Computed values

Within PBEsol+DMFT, MnIr7 in I4/mmm is found to have a computed VBM–CBM gap of 0.00 eV. trigonal TiPt2Se3Te3 in P3m1 (on the lattice of HfPt2Se3Te3) was studied in r²SCAN+D3(BJ), where its computed VBM–CBM gap equals 0.00 eV. GeC in P3m1 was studied in GW (G0W0@r²SCAN), where its computed VBM–CBM gap equals 2.56 eV. tetragonal MgPd5Sn in P4/mmm was studied in DFT-HSE06, where its computed VBM–CBM gap equals 0.00 eV. Cs2GeCl3Br in I4mm (on the lattice of Cs2SnCl3Br) was studied in B3LYP, where its computed VBM–CBM gap equals 3.15 eV. orthorhombic Cs2CdClI3 in Immm was studied in DFT-r2SCAN, where its computed VBM–CBM gap equals 2.36 eV. Within DFT-PBEsol, rhombohedral Ag7Cu in R-3m is found to have a computed VBM–CBM gap of 0.00 eV. BaAg2O2 in I41/amd was studied in WC, where its computed VBM–CBM gap equals 1.72 eV. YbNbO4 in I41/amd was studied in DFT-HSE06 (remark: 4f levels left out), where its computed VBM–CBM gap equals 5.73 eV. In the lab, YbNbO4 (monoclinic fergusonite, C2/c) shows a band gap of 4.9 eV (powder, UV-vis diffuse reflectance). CrCo2Ge in P4/mmm was studied in OFR2, where its computed VBM–CBM gap equals 0.00 eV. orthorhombic CsAlTe2 in Immm (at 8 GPa) was studied in DFT-PBEsol, where its computed VBM–CBM gap equals 0.83 eV. Within DFT-HSE06, tetragonal V2PtNi3 in P4/mmm (on the lattice of V2FeNi3) is found to have a computed VBM–CBM gap of 0.00 eV. Within revM11, CdPb5S2Se4 in P1 (on the lattice of CdHg5S2Se4) is found to have a computed VBM–CBM gap of 4.57 eV. Within HSE12, rhombohedral Sr3In2O4Te2 in R-3m (at 3 GPa) is found to have a computed VBM–CBM gap of 0.00 eV. monoclinic Pb2Sn6Se7S in Cm was studied in mBJ, where its computed VBM–CBM gap equals 0.77 eV. orthorhombic V4Ru8Ga3Si in Pmmm (-3% uniaxial strain along [010], other dimensions held) was studied in DFT-r2SCAN, where its computed VBM–CBM gap equals 0.00 eV. MgHgPb2As4 in I-4 (-0.5% biaxial strain in the (001) plane) was studied in TM, where its computed VBM–CBM gap equals 0.00 eV. Within sX-LDA, CaNaAuGeS4 in C2 (-4.5% biaxial strain in the (010) plane, other dimensions held) is found to have a computed VBM–CBM gap of 2.28 eV. monoclinic Tl2AlF6 in C2/m was studied in DFT-PBEsol, where its computed VBM–CBM gap equals 0.00 eV. rhombohedral Mg2RhCuO6 in R3 (+1% uniaxial strain along [11-20]) was studied in DFT-PBEsol, where its computed VBM–CBM gap equals 0.00 eV. orthorhombic Fr3RbCu4 in Pmmm was studied in DFT-HSE06, where its computed VBM–CBM gap equals 0.00 eV. orthorhombic Mn5Au in Cmmm was studied in DFT-r2SCAN, where its computed VBM–CBM gap equals 0.00 eV. Hg2SeTe in P3m1 was studied in DFT-HSE06, where its computed VBM–CBM gap equals 0.00 eV. orthorhombic Au4In in Imma was studied in DFT-PBEsol, where its computed VBM–CBM gap equals 0.00 eV. Within HSE06+D3(BJ), TeO2 in Aea2 (remark: doubtful) is found to have a computed VBM–CBM gap of 0.38 eV. As measured, TeO2 (α, P41212) has an optical gap of 3.75 eV. Within revM06, monoclinic POF in P2_1 (+2.4% uniaxial strain along [001]) is found to have a computed VBM–CBM gap of 7.19 eV. Co2Pt2NiAl5 in Amm2 was studied in DFT-r2SCAN, where its computed VBM–CBM gap equals 0.00 eV. orthorhombic ScTaN2O in Fmmm was studied in DFT-HSE06, where its computed VBM–CBM gap equals 1.85 eV. Within DFT (LDA), cubic Li9NS3 in Pm-3m is found to have a computed VBM–CBM gap of 2.36 eV. Within LDA+SOC, hexagonal FeCo4Pt in P6/mmm is found to have a computed VBM–CBM gap of 0.00 eV. Within MGGAC, cubic Ba2MgUO6 in Fm-3m (+1% biaxial strain in the (111) plane) is found to have a computed VBM–CBM gap of 2.04 eV. orthorhombic Co2Au5Si in Pbam was studied in optB86b-vdW, where its computed VBM–CBM gap equals 0.00 eV.